{"compound": "Co2Si", "space_group": "Pnma", "measured": "volume 10.89 Å³/atom (diffraction)", "method": "AM05", "atomic volume [Å^3/atom]": 10}
{"compound": "Bi3TeO9B", "space_group": "P63, no. 173", "system": "at the r2SCAN geometry", "method": "PBEsol with ACBN0's U's", "calculated bandgap energy [eV]": 3.8}
{"compound": "Tl2TeBr6", "space_group": "P4/mnc, no. 128", "system": "structure from r2SCAN with the rVV10 vdW correction", "measured": "optical gap 2.06 eV (optical)", "method": "r²SCAN+rVV10 with independent particles and HSE06's gap, where absorption reaches 1 per μm", "remark": "by direct transitions alone, 0.21 eV above the indirect gap", "calculated opt. band gap [eV]": 2.84}
{"compound": "Zn3P2S8", "space_group": "P-4n2, no. 118", "system": "at the r2SCAN geometry", "measured": "band gap 3.12 eV (optical)", "method": "CAM-B3LYP", "calculated direct band gap [eV]": 6.46}
{"compound": "PdSc", "space_group": "Pm-3m, no. 221", "measured": "a = 3.283 Å (CsCl type)", "method": "r²SCAN", "a [angstrom]": 3.294}
{"compound": "inverse spinel In2MgS4", "space_group": "Imma, no. 74", "method": "GGA-PBE", "isotropic shear modulus [GPa]": 25.9, "Young's modulus (isotropic average) [GPa]": 68.7, "aggregate Poisson's ratio": 0.325}
{"compound": "tetragonal LaOCl", "measured": "formation enthalpy -1014 kJ/mol (powder, average of published experimental values)", "method": "r²SCAN0", "formation enthalpy [eV per atom]": -3.6}
{"compound": "half-Heusler SnNiZr", "space_group": "F-43m, no. 216", "method": "vdW-DF-cx", "second-order elastic constant C33 [GPa]": 255, "second-order elastic constant C44 [GPa]": 70.2, "second-order elastic constant C66 [GPa]": 70.2}
{"compound": "CoPS3", "space_group": "C2/m, no. 12", "measured": "a = 5.901 Å (on the paper's own axes)", "method": "vdW-DF3-opt2", "a [angstrom]": 5.807, "b-axis lattice constant [angstrom]": 10.004, "unit-cell edge length c [angstrom]": 6.234, "β angle [°]": 107.75}
{"compound": "SnGeS3", "space_group": "P21/c", "measured": "band gap 2.23 eV", "method": "PBE0", "calculated direct band gap [eV]": 3.24}
{"compound": "InNaTe2", "space_group": "I4/mcm, no. 140", "system": "structure from r2SCAN with the rVV10 vdW correction", "method": "r²SCAN0", "calculated direct band gap [eV]": 2.39}
{"compound": "Sn2ZnNa2S6", "space_group": "Fdd2, no. 43", "measured": "band gap 2.71 eV (orthorhombic)", "method": "PBE0", "calculated direct band gap [eV]": 3.57}
{"compound": "wurtzite-derived BeSiN2", "method": "revPBE+D3", "second-order elastic constant C33 [GPa]": 534, "second-order elastic constant C44 [GPa]": 159, "second-order elastic constant C66 [GPa]": 186}
{"compound": "CdCl2-type NiCl2", "space_group": "R-3m, no. 166", "system": "r2SCAN+U+rVV10 relaxed structure", "method": "HSE", "remark": "on the structure from r²SCAN+U+rVV10, of the electrons alone, at long wavelengths", "optical index n": 1.89, "double refraction": 0.225}
{"compound": "farringtonite (Mg3P2O8)", "method": "optB86b-vdW", "calculated bandgap energy [eV]": 5.2}
{"compound": "rock-salt MgO", "measured": "C44 156.1 GPa (single crystal, 298 K, adiabatic)", "method": "PBE0", "second-order elastic constant C33 [GPa]": 306, "second-order elastic constant C44 [GPa]": 156, "second-order elastic constant C66 [GPa]": 156}